First-principles data

According to optB86b-vdW, cotunnite-type calcium dihydride has a formation energy per atom of -0.67 eV atom⁻¹. Experimentally, it has a formation enthalpy of -186.2 kJ/mol (298 K).
At the HSE06, of the electrons alone, at long wavelengths level, HgTi2O5 (space group Cmcm) shows a birefringence Δn of 0.076 and a RI of 1.952.
At the GGA-PBEsol level, Ni₃Ba₂N₂ (space group Aea2) shows a net magnetization of 0.00 μB/atom.
At the r²SCAN level, PtCaTeO₆ (space group P312) shows a r2SCAN phonon thermal conductivity in the a direction at 300 K from Boltzmann transport theory of 19.40 W m⁻¹ K⁻¹, a κ_lat,b (300 K, BTE, r2SCAN) of 19.40 W m⁻¹ K⁻¹, a lattice thermal conductivity along [001] at 300 K obtained by solving the BTE with r2SCAN force constants of 5.54 W m⁻¹ K⁻¹, a Λ at κ_cum/κ_L = 0.5 (r2SCAN phonon BTE, 300 K) of 47.1 nm, a κ_L (avg., isotopically pure, 300 K, r2SCAN-BTE) of 15.04 W m⁻¹ K⁻¹ and a 4ph scattering rate Γ_4ph normalised by the total rate for heat-carrying modes at 300 K (BTE with r2SCAN force constants) of 3.7 %.
According to r2SCAN+U, NiTiO3 (space group R3c) has a maximum atomic magnetic moment μ_max of 1.67 μB, a μ_0M of 0.00 T and an E(lowest non-FM order) − E(FM) of -7 meV per magnetic atom. In experiments on NiTiO3 (R-3), the ordered moment is 2.25 μB (for Ni) and the saturation moment per atom is 0.446 μB (in a saturating field, 1.5 K, pulsed-field magnetisation).
According to G0W0 from r2SCAN, with spin-orbit coupling where it matters, at 300 K, tetraindium tritelluride (space group Pnnm) has an n-type DOS effective mass m_d* at the G₀W₀ level of 0.23 m₀.
According to the Bethe-Salpeter equation for an X-ray absorption spectrum (on r2SCAN's bands), BeHgSe₂ (space group I4̄2d) has a σ_abs at the first Be K-edge XAS peak (BSE) of 8.80 Mb.
At the r²SCAN level, NiAs-type SnCu (space group P6₃/mmc) shows a r2SCAN plasma frequency of 8.26 eV, an electrical resistivity of a square nanowire 8 nm wide at 300 K (r2SCAN) of 17.1 μΩ-cm, a ρ_ph(77 K) from Ziman's formula with r2SCAN of 1.16 μΩ-cm, a r2SCAN Drude scattering time τ at 300 K of 12.1 fs, a temperature coefficient of the phonon-limited resistivity at 300 K in r2SCAN of 0.348 % per K and a ρ_max/ρ_min over crystal directions in r2SCAN of 1.33.
At the r2SCAN, from the optical spectrum level, In₅Au₂Mg₄ (space group P2/m) shows a plasma frequency of the Drude term of 6.47 eV.
At the r²SCAN level, alpha-zinc pyrovanadate shows a volume of 13.2 A^3/atom. In experiments on Zn2V2O7 (C2/m), the volume is 12.71 Å³/atom (diffraction).
At the r2SCAN, with independent particles level, Pu₆UO₁₂ (space group R3̄) shows a film extinction coefficient at 248 nm of 0.59 and a film n at 248 nm of 2.47.
At the r²SCAN level, Cs3AuSn4 (space group Pmmn) shows a formation energy per atom of -0.43 eV atom⁻¹.